Calculated properties

With PBEsol, we obtain for the neutral point defect V_Sb in TlSbPBr (R3m) (28-atom cell) an average outward displacement of the defect's nearest neighbors of 0.092 Å and a largest host-atom relaxation distance of 0.113 Å.
Calculations on ordered Ga0.25Al0.75As (Amm2) with HSE06@PBE yield a theoretical bandgap energy of 1.89 eV. In experiments on Ga0.25Al0.75As (alloy, F-43m), the band gap is 2.0 eV (300 K, indirect, Schottky barrier photoresponse).
With HSE06@PBE, we obtain for ordered Ge0.5Si0.5O2 (P-421m) a theoretical bandgap energy of 4.96 eV.
Calculations on In2Ga3AlAs6 (C2) with PET-MAD-S 1.6+D3(BJ) (machine-learned potential) yield a formation energy from the elements of -0.43 eV/atom.
Calculations on the Ta2Si (101) surface (I4/mcm) (5.8 Å film) with PBEsol yield a specific surface energy of 2.85 J/m².
Calculations on the point defect Br_Se in Janus SnSSe (P3m1) (under +0.75% of biaxial strain in the (0001) plane, 1 in 9) with LDA yield a theoretical max. energy gap near E_F of 0.597 eV and a theoretical energy gap between occupied and unoccupied states of 0.000 eV. Experiment gives SnSSe (alloy, P-3m1) a band gap of 1.59 eV (nanostructure, diffuse reflectance).
Calculations on InGaNSb (P3m1) with PBE+D4 (remark: doubtful) yield an average electron speed at the Fermi level of 3.890 10⁵ m/s.
With PET-MAD-S 1.6 (machine-learned potential), we obtain for the (100) surface of Hf2CSi (Pmn21) (9.6 Å film) a specific surface energy of 2.60 J/m².
With PBEsol, we obtain for the neutral point defect V_Ge (next to 1 Ge and 3 Si) in Ge2Si (P3m1) (24-atom cell, Ge-rich) (remark: doubtful: it includes the strain energy of another functional's geometry) an E_f of 2.24 eV.
Calculations on the (11-20) surface of ferroelectric LiTaO3 (R3c) (5.1 Å film) with CHGNet 0.3.0 (machine-learned potential) yield a specific surface energy of 0.82 J/m².
With PBE, we obtain for Ga3Al3As2PSb3 (P31m) a VRH shear modulus G of 34.28 GPa, a Young's modulus E in the Hill approximation of 85.58 GPa, a largest normal-mode wavenumber at the simulation cell's Brillouin-zone center of 357.4 1/cm, a mixing energy relative to GaAlAsSb and GaAlPSb in the P3m1 structure of -1.308 meV/atom, a ν_VRH of 0.248 and a Vickers hardness predicted by an empirical model of 5.176 GPa.
With PBE, we obtain for the (001) surface of FePdSi2 (P21) (14.0 Å film) (remark: doubtful) a mean NN distance of 2.349 Å, a slab thickness d between the centres of the outermost atoms of 12.76 Å and a closest atom–atom distance of 2.281 Å.